Simulation summary

Q: What does PBEsol+DMFT give for the (101) surface of Fe4Al3 (I4/mmm) (8.7 Å film)?
A: The largest lasting moment of a d shell in the paramagnet is 2.604 μB and the largest instantaneous moment of a d shell is 2.764 μB.

Task: estimate the HSE06 hybrid DFT result for Lu incorporated on the Y sublattice (Lu(Y)) in yttrium gallium telluride (Y₂GaTe) (R3̄m, #166) (1 in every 14 substituted).
Answer: substitution energy 0.32 eV

Q: What does DFT (PBEsol) give for L10 CoNi?
A: The magnetic moment is 1.14 μB/atom.
Experimentally, CoNi (alloy, Fm-3m) has a saturation moment per atom of 1.235 μB (magnetic induction).

Task: estimate the HSE06 hybrid DFT result for the (100) surface of YbMgGe (Pnma) (10.8 Å film).
Answer: calculated band gap 0.00 eV

Task: estimate the r2SCAN meta-GGA result for the (010) surface plane of potassium chloride (KCl₂) (C2/m, #12) (8.7 Å thin film).
Answer: electron affinity 4.12 eV

Q: What does rVV10 give for a two-dimensional crystal of vanadium nickel telluride (VNi₂Te₃) (P2₁/m, #11) (2 monolayers)?
A: The work function is 4.70 eV.

Q: What does r2SCAN meta-GGA give for Al incorporated on the Zn sublattice (Al(Zn)) in ordered Cd₀.₇₅Zn₀.₂₅Se (Pmm2, #25) (1 in every 4 substituted)?
A: The calculated widest gap near the Fermi level is 1.106 eV and the calculated gap between filled and empty levels is 0.000 eV.

Task: estimate the MS2 result for cesium potassium rubidium telluride (Cs₂KRbTe₆) (Cm, #8).
Answer: electron effective mass 0.42 m_e

Task: estimate the r2SCAN meta-GGA result for a two-dimensional crystal of Hf₂Ti₂Se₇Te.
Answer: work function 5.30 eV

Q: What does r2SCAN+D3(BJ) give for In₃Al₃S₂Te₄ (Cm, #8)?
A: The formation energy is -0.53 eV/atom.

Task: estimate the r2SCAN meta-GGA result for a neutral Sb-on-Cu antisite defect (Sb(Cu)) in copper(I) hexafluoroantimonate (R3̄, #148) (simulation box of 32 atoms) (remark: doubtful).
Answer: spin polarisation near the Fermi level 11.90 %

Task: estimate the HSE06 hybrid DFT result for the (100) surface plane of magnesium nickel silicide (MgNi₂Si₂) (I4/mmm, #139) (7.6 Å thin film).
Answer: calculated band gap 0.00 eV

Q: What does DFT (PBEsol) give for a slab model of the (100) surface of V₃Mo intermetallic (~9 Å thick ({100} of the parent cubic lattice), outermost V replaced by Ta)?
A: The density of states within about 0.2 eV of the Fermi level is 1.219 states/eV per atom.

Task: estimate the PET-OMat-S (machine-learned potential) result for Sr₃Au₂Sn intermetallic (P4/mmm, #123).
Answer: lowest optical phonon at the zone centre (negative if imaginary) 39.55 cm⁻¹

Task: estimate the MGGAC result for arsenic(III) sulfide (C2/m, #12).
Answer: calculated band gap 1.36 eV
In experiments on As2S3 (monoclinic alpha (orpiment), P21/c), the band gap is 2.7 eV (optical absorption).

Task: estimate the vdW-DF2 result for Bi incorporated on the Zr sublattice (Bi(Zr)) (site 1 of 2) in hafnium zirconium tantalum nitride (Hf₃Zr₄TaN₈) (R3̄m, #166) (1 in every 8 substituted) (remark: doubtful: it includes the strain energy of another functional's geometry).
Answer: substitution energy 6.56 eV

Q: What does r2SCAN meta-GGA give for Hf incorporated on the Ta sublattice (Hf(Ta)) in TaVPd₆ intermetallic (P4/mmm, #123) (1 in every 4 substituted)?
A: The substitution energy is -1.62 eV.

Task: estimate the HSEsol result for the (101̄0) surface plane of Y₃Ir₂NiAl₃ intermetallic (P6̄2m, #189) (6.0 Å thin film).
Answer: density of states within about 0.2 eV of the Fermi level 0.564 states/eV per atom

Task: estimate the HISS result for the (010) surface of Cs2SrSn2Se4 (C2/m) (8.5 Å film) (remark: doubtful: the cells may differ in a second way, such as a distortion that only some of them made, so their differences needn't come from the stated change).
Answer: calculated band gap 2.09 eV

Q: What does HISS give for the (001) surface of orthorhombic LaYO3 (Pnma) (5.8 Å film)?
A: The calculated band gap is 4.89 eV.

Q: What does DFT (PBEsol) give for the (112̄0) surface plane of Fe₃Co₂Ni intermetallic (P3m1, #156) (6.1 Å thin film) (remark: not the ground state)?
A: The work function is 4.31 eV.

Q: What does PET-OMAD-S (machine-learned potential) give for the neutral P vacancy (V(P)) in BeSnPAs (Cc, #9) (32-atom cell, chemical potentials of the pure elements)?
A: The formation energy is 1.97 eV.

Q: What does HSE06 hybrid DFT give for the WSi₂C₃(100) surface (I4̄m2, #119) (6.2 Å thin film)?
A: The calculated band gap is 0.39 eV.

Task: estimate the DFT (PBEsol) result for P incorporated on the O sublattice (P(O)) (site 1 of 4) in strontium orthogermanate (P2₁/c, #14) (1 in every 16 substituted) (remark: doubtful).
Answer: calculated widest gap near the Fermi level 1.566 eV

Task: estimate the r2SCAN meta-GGA result for the (110) surface plane of Fe₅Pt₄Pd intermetallic (P2/m, #10) (6.9 Å thin film).
Answer: density of states within about 0.2 eV of the Fermi level 0.685 states/eV per atom, spin polarisation near the Fermi level -61.27 % and largest spin moment on one atom 3.411 μB

Task: estimate the DFT (PBEsol) result for the neutral Zr vacancy (V(Zr)) (site 3 of 3) in Zr₅Ru₆Al intermetallic (Immm, #71) (24-atom cell, chemical potentials of the pure elements).
Answer: formation energy 4.75 eV

Q: What does r2SCAN meta-GGA give for Lu incorporated on the Zr sublattice (Lu(Zr)) in silver iron zirconium fluoride (AgFeZr₂F₁₁) (C2/m, #12) (1 in every 4 substituted)?
A: The net spin moment of the cell is 9 μB and the largest spin moment on one atom is 3.956 μB.

Q: What does HSE06 hybrid DFT give for Cd substituting for Ag in AgCu2MnSe4 (I-42m) (1 in 4)?
A: The net spin moment of the cell is 9.005 μB and the largest spin moment on one atom is 3.854 μB.

Q: What does r2SCAN meta-GGA give for Si incorporated on the As sublattice (Si(As)) (site 1 of 4) in In₇GaAs₄Sb₄ (Pm, #6) (1 in every 8 substituted)?
A: The substitution energy is 1.26 eV.

Q: What does DFT (PBEsol) give for the (010) surface plane of Ba₈ZnGa₂ intermetallic (C2/m, #12) (8.6 Å thin film)?
A: The work function is 2.48 eV.

Q: What does PET-OMat-S (machine-learned potential) give for SrIr2CuGa4 (R-3m)?
A: The volume is 18.4 Å³/atom.

Q: What does r2SCAN meta-GGA give for a neutral Zn interstitial in La2PtZn3Ga4 (P-4m2) (30-atom cell, from the pure elements)?
A: The formation energy is 1.53 eV.